Simulation summary

[revPBE] (110)-oriented AlCu surface (P4/mmm, #123), thickness t = 6.2 Å: N(E) within ~0.2 eV of EF = 0.417 states/eV per atom
[LDA (VWN)] InPdLi2 (F-43m, #216): N(E) within ~0.2 eV of EF = 0.371 states/eV per atom, average electron speed at the Fermi level = 8.800 10⁵ m/s
[SevenNet-l3i5+D3(BJ) (machine-learned potential)] SnSi2O6 (C2/c), neutral Si vacancy, 36-atom cell, from the pure elements: defect formation enthalpy ΔHf = 14.97 eV
[r2SCAN meta-GGA] Ni3Co3Fe2 (Pmmm, #47): N(E) within ~0.4 eV of EF = 0.680 states/eV per atom, spin polarization near EF = -62.85 %, maximum local spin moment = 3.010 Bohr magnetons
[PET-MAD-S 1.6 (machine-learned potential)] MoW2N3 (P-6m2, #187), neutral boron interstitial, relative to the pure elements, supercell of 24 atoms: defect formation enthalpy ΔHf = 1.77 eV
[DFT (PBEsol)] ReCoSi2 (P21): shortest interatomic distance = 2.292 Å
[DFT (PBEsol)] ScTh3 (Pm-3m, #221): B0 = 58 GPa
[DFT (PBEsol)] Al3Cu2, (0001) thin film, t ≈ 10 Å, outermost Al atoms replaced with Sn: E_vac − EF = 4.25 eV
[DFT (PBE)] YSc2InN4 (C2/m), neutral Sc-on-Y antisite, 32-atom cell, from the pure elements: defect formation enthalpy ΔHf = -0.38 eV
[revPBE] (110)-oriented CaF2-type NiSi2 surface, thickness t = 9.6 Å: N(E) within ~0.2 eV of EF = 0.330 states/eV per atom
[r2SCAN meta-GGA] Na8Cu4Ti4S15Cl (P-6m2): N(E) within ~0.4 eV of EF = 0.462 states/eV per atom
[MACE-MPA-0 (machine-learned potential)] β-ZrSi: V/N = 17.6 Å^3/atom; vs measured: volume = 17.49 Å³/atom (diffraction)
[DFT-LDA] AgMgSb (F-43m, #216), antimony-site germanium, substitution level 1/8 (remark: doubtful): ΔE_sub = 0.42 eV
[PBE+D3(BJ)] ZrHfCl8 (P2, #3): mixing energy relative to HfCl4 and ZrCl4 in the P-1 structure = -0.107 meV atom⁻¹
[DFT (PBE)] LiBr (I4/mmm, #139), neutral bromine vacancy, biaxially strained by +2% in the (001) plane, cell of 32 atoms: mean radial displacement of the defect's first coordination shell (positive outward) = -0.025 Å, max. displacement of host atoms = 0.119 Å
[r2SCAN+D3(BJ)] AgP2SbSe6 (C2, #5), nanosheet, number of layers: 1: electron effective mass m* = 0.53 m₀
[PBE+D3(BJ)] TiSSe (P-3m1), sheet, 2 layers: average nearest-neighbour interatomic distance = 2.469 Å, z_max − z_min of the atomic positions = 9.175 Å, mean interlayer distance = 5.957 Å
[WC] SnGe4STe4 (R3m): V/N = 26.6 Å^3/atom
[PBE+D3(BJ)] Td-WTe2, nanosheet, 3L: N(E) within ~0.2 eV of EF = 0.202 states/eV per atom
[DFT (PBEsol)] NbWMoS6 (Cm), sheet, 1 layer: E_vac − EF = 5.90 eV
[DFT (PBE)] CaSi, (001) thin film, t ≈ 8 Å, outermost Ca atoms replaced with Ba: E_vac − EF = 2.12 eV
[optB86b-vdW] W2S3Se (P-3m1, #164), selenium-site bromine, substitution level 1/6 (remark: doubtful: it includes the strain energy of another functional's geometry): ΔE_sub = 1.23 eV
[DFT (PBEsol)] HgCdCs2Br6 (Fm-3m, #225): ΔEf = -1.27 eV/atom
[PBE+D3(BJ)] MoWS4 (P-3m1, #164), neutral molybdenum self-interstitial, relative to the pure elements, supercell of 48 atoms: defect formation enthalpy ΔHf = 2.35 eV